## orthorhombic Ag2GaAl3 (Pmmm), at a pressure of 3 GPa
PET-OMAD-S (machine-learned potential) results
remark: doubtful: it relaxed to a cell whose proportions differ from the given one's by over 8%
atomic volume: 18.2 Å^3/atom

## orthorhombic BaSrNbZrO6 (Pmmm)
DFT (r2SCAN) results
calculated energy band gap: 0.00 eV

## trigonal SnSi5C6 (P3m1), -1% strain applied along the [1-100] axis
DFT-PBEsol results
effective mass of electrons: 0.41 m_0

## orthorhombic TaTiSiGe (Pmm2)
DFT-PBEsol results
DOS near E_F (about ±0.2 eV): 0.559 states/eV per atom
average Fermi velocity: 4.948 10⁵ m/s

## wurtzite CdTe (P63mc), +2% biaxial strain in the (0001) plane
r2SCAN+rVV10 results
calculated direct band gap: 0.964 eV
experimental value: CdTe (P63mc): band gap 1.47 eV (film, UV-Vis absorption)

## monoclinic Na3Cr3GeO8 (P2/m), +1% strain applied along the [010] axis
DFT-PBEsol results
cell parameter a: 5.001 Å
b lattice parameter: 5.952 Å
c: 5.690 Å
mass density: 4.389 g cm⁻³
mean distance to the closest neighbouring atom: 2.032 Å
d_min(Cr–first shell): 1.992 Å

## orthorhombic Mo2TaNbO8 (Cmm2), ε_biax = -3% in the (001) plane
DFT (LDA) results
atomic volume: 10.9 Å^3/atom

## tetragonal VGeO4 (I41md)
PET-OMat-S (machine-learned potential) results
lowest Γ-point phonon frequency excluding acoustic modes (imaginary reported as negative): 160.7 1/cm

## B2 NiAl (Pm-3m), at a pressure of 8 GPa
r2SCAN+rVV10 results
atomic volume: 11.2 Å^3/atom
experimental value: NiAl (Pm-3m) at ambient pressure: volume 11.96 Å³/atom (diffraction)

## MoC (P3m1), +3% biaxial strain in the (0001) plane
DFT (LDA) results
atomic volume: 11.8 Å^3/atom

## monoclinic TiNbN2 (C2/m), under biaxial strain of -3% in the (001) plane, other dimensions fixed
DFT-PBEsol results
mean distance to the closest neighbouring atom: 2.061 Å
d_min(Ti–first shell): 2.028 Å
maximum first-shell bond length around titanium: 2.086 Å

## tetragonal HfZr3O8 (P-4m2)
DFT-PBE results
effective mass of electrons: 0.87 m_0